Calculated properties

Compound, Space group, System, Method, Result, measured
ordered InGa0.5Al0.5Se3, "R3, no. 146", -, DFT (PBEsol), ρ 5.758 g cm⁻³; avg. NN distance rNN 2.574 Å; cell parameter a 6.654 Å; lattice parameter c 18.05 Å; average nearest-neighbor distance at the 4-coordinate Se site 2.672 Å, -
VTiC2, "P-6m2, no. 187", -, DFT (r2SCAN), ρ 5.354 g cm⁻³; avg. NN distance rNN 2.096 Å; cell parameter a 3.051 Å; lattice parameter c 4.725 Å; average nearest-neighbor distance at the 6-coordinate Ti site 2.175 Å, -
tetragonal SrHfO3, -, -, DFT (PBEsol), ρ 7.763 g cm⁻³; avg. NN distance rNN 2.170 Å; cell parameter a 5.708 Å; lattice parameter c 8.250 Å; average nearest-neighbor distance at the 6-coordinate Hf site 2.065 Å, "SrHfO3 (orthorhombic perovskite, Pnma): density = 7.6 g/cm³"
Ti2CoAl, "P4/mmm, no. 123", -, DFT (PBEsol), ρ 5.375 g cm⁻³; avg. NN distance rNN 2.662 Å; cell parameter a 3.989 Å; lattice parameter c 3.526 Å; average nearest-neighbor distance at the 12-coordinate Co site 2.715 Å, -
K2InBiI6, "Fm-3m, no. 225", -, DFT (PBEsol), ρ 4.124 g cm⁻³; avg. NN distance rNN 3.318 Å; cell parameter a 12.33 Å; average nearest-neighbor distance at the 6-coordinate In site 3.115 Å, -
In2Te5, "I4/m, no. 87", -, DFT (PBE), ρ 5.573 g cm⁻³; avg. NN distance rNN 2.890 Å; cell parameter a 8.313 Å; lattice parameter c 7.482 Å; average nearest-neighbor distance at the 4-coordinate In site 2.863 Å, -
LuNbO4, "Pmc21, no. 26", -, DFT (PBE), ρ 7.533 g cm⁻³; avg. NN distance rNN 2.037 Å; cell parameter a 3.416 Å; b 5.583 Å; lattice parameter c 7.671 Å; average nearest-neighbor distance at the 7-coordinate Lu site 2.248 Å, -
WSnTe4, P-6m2, -, rev-vdW-DF2, ρ 8.005 g cm⁻³; avg. NN distance rNN 2.918 Å; cell parameter a 3.611 Å; lattice parameter c 14.93 Å; average nearest-neighbor distance at the 3-coordinate Te site 2.918 Å, -
Cs2S, "P63/mmc, no. 194", -, DFT (PBEsol), ρ 4.531 g cm⁻³; avg. NN distance rNN 3.483 Å; cell parameter a 5.735 Å; lattice parameter c 7.664 Å; first-shell ⟨d⟩ at the Cs site 3.736 Å, Cs2S (Pnma): density = 4.15 g/cm³ (pycnometric)
Na2TaOsO6, R-3, -, DFT (PBEsol), ρ 7.363 g cm⁻³; avg. NN distance rNN 2.045 Å; cell parameter a 5.466 Å; lattice parameter c 13.42 Å; average nearest-neighbor distance at the 6-coordinate Ta site 1.971 Å, -
CaAl2Si2-type BaCd2As2, -, -, DFT (PBE), ρ 5.965 g cm⁻³; avg. NN distance rNN 2.896 Å; cell parameter a 4.598 Å; lattice parameter c 7.784 Å; average nearest-neighbor distance at the 6-coordinate Ba site 3.353 Å, "a = 4.513, c = 7.674 Å"
Ga-II, "I-43d, no. 220", +1.5% uniaxial strain along [110], DFT (PBE), ρ 6.086 g cm⁻³; avg. NN distance rNN 2.835 Å; shortest center-to-vertex distance in the Ga coordination polyhedron 2.832 Å; longest Ga bond length in the first coordination shell 2.891 Å; average lateral strain -0.491 %, "unstrained Ga (orthorhombic, Cmce): density = 5.907 g/cm³ (293 K)"
MoNbO4, "Cmmm, no. 65", -, DFT (PBEsol), ρ 6.243 g cm⁻³; avg. NN distance rNN 1.989 Å; cell parameter a 6.922 Å; b 6.957 Å; lattice parameter c 2.793 Å; average nearest-neighbor distance at the 6-coordinate Mo site 2.009 Å, -
CuAu-I Ga0.5Al0.5As, -, -, DFT (PBEsol), ρ 4.486 g cm⁻³; avg. NN distance rNN 2.456 Å; cell parameter a 4.017 Å; lattice parameter c 5.657 Å; average nearest-neighbor distance at the 4-coordinate As site 2.456 Å, -
BiVAs2Cl2, "Pm, no. 6", -, PBE+D3(BJ), ρ 5.614 g cm⁻³; avg. NN distance rNN 2.490 Å; cell parameter a 6.102 Å; b 3.495 Å; lattice parameter c 6.667 Å; angle between the a and c axes of the conventional cell 90.91 deg, -
FePd9, "P-6m2, no. 187", -, DFT (PBE), ρ 11.14 g cm⁻³; avg. NN distance rNN 2.724 Å; cell parameter a 2.766 Å; lattice parameter c 22.81 Å; average nearest-neighbor distance at the 12-coordinate Pd site 2.784 Å, -